First-principles data

Within r2SCAN, AgCu₄ (I4/m) is found to have a theoretical band gap of 0.00 eV.
Nb₂MoRu₉ (P-3m1) was studied in WC, where its theoretical band gap equals 0.00 eV.
Cd3MgS2Te2 (R3m) was studied in M08-SO, where its theoretical band gap equals 2.42 eV.
Within PBEsol, Li₂ZnCl₂Br₂ (Cmmm) is found to have a theoretical band gap of 3.15 eV.
Within HSE06, CaY2S3O (Cm) is found to have a theoretical band gap of 3.45 eV.
Within DD-RSH-CAM, Cs₂LiAlCl₆ (Fm-3m) is found to have a theoretical band gap of 7.06 eV.
Within LDA, TiRh₂Ge₂ (I4/mmm) (biaxial ε∥ = +2%, (001) plane) is found to have a theoretical band gap of 0.00 eV.
Within HSE06, SrCaBr2 (R-3m) (-3% uniaxial strain along [1-100]) is found to have a theoretical band gap of 0.00 eV.
BiSb3S2Te4 (R3m) was studied in HSE06+D3(BJ), where its theoretical band gap equals 0.66 eV.
Tl2Ga2Se3Te (R3m) was studied in rVV10 (remark: doubtful: the gap is so narrow that the bands may be crossed or inverted), where its theoretical band gap equals 0.08 eV.
SmIr₂Ge₂ (I4/mmm) was studied in HSE06, where its theoretical band gap equals 0.00 eV.
Within SOGGA11-X, ZnPbSn2P3Sb (P1) (+0.5% biaxial strain in the (100) plane) is found to have a theoretical band gap of 1.83 eV.
Ba3CaSe4 (Cmmm) was studied in LDA (VWN), where its theoretical band gap equals 1.78 eV.
rhombohedral Al₄C₃ (R-3m) (uniaxially strained by +2% along [11-20]) was studied in GW (G0W0@HSE06), where its theoretical band gap equals 2.02 eV. When unstrained Al4C3 (R-3m) is measured, the band gap is 2.3 eV (single crystal, optical absorption).
Within vdW-DF2, In2GaP3 (I-4m2) (-1.5% biaxial strain in the (001) plane) (remark: doubtful: the gap is so narrow that the bands may be crossed or inverted) is found to have a theoretical band gap of 0.03 eV.
Within LDA, OsCu5 (Cmmm) (on the lattice of OsPt5) is found to have a theoretical band gap of 0.00 eV.
Within optB88-vdW, V₂InC (P6₃/mmc) is found to have a theoretical band gap of 0.00 eV.
Within HSE06, MgHg₅ZnTe₇ (R3m) is found to have a theoretical band gap of 0.40 eV.
Within LDA, SnGeC₄ (P3m1) is found to have a theoretical band gap of 0.00 eV.
Mg₂Cd₃Te₅ (I-4m2) (uniaxially strained by +2.4% along [100]) was studied in WC, where its theoretical band gap equals 1.28 eV. In experiments on Cd0.6Mg0.4Te (alloy, F-43m), the band gap is 2.35 eV (film, 5 K).
CuO (P4₂/mmc) (-2.4% [100] uniaxial strain, lateral dimensions fixed) was studied in HSE06, where its theoretical band gap equals 0.00 eV.
Within HSE06, KTlS (P3m1) is found to have a theoretical band gap of 2.25 eV.
Within HSE06, Al3InN2PAs (P1) is found to have a theoretical band gap of 1.98 eV.
HfC2 (P6/mmm) (on the lattice of HfB2) was studied in HISS, where its theoretical band gap equals 0.00 eV.